## YBa2F7 (space group No. 62)
r2SCAN shifted to the HSE06 gap results
long-wavelength refractive index: 1.45
high-frequency dielectric constant: 2.11
refractive index at 589 nm: 1.46
birefringence Δn at long wavelengths: 0.020
birefringence value (Δn) at λ = 589 nm: 0.021
V-number: 89

## Am2(CN2)Cl2 (space group C2/m)
r2SCAN results
ΔH_f: -1.56 eV per atom

## Ni4SrGe2 (space group No. 140)
r2SCAN results
bandwidth of hyperbolic dispersion: 0.00 eV
average interband contribution to Im(ε) in the 800–2500 nm range: 32

## Fe8TaHf3 (space group No. 160)
r2SCAN results
bulk elastic modulus: 165 GPa
measured: Fe8TaHf3 (alloy, P63/mmc): bulk modulus 247 GPa (synchrotron X-ray diffraction to 10 GPa)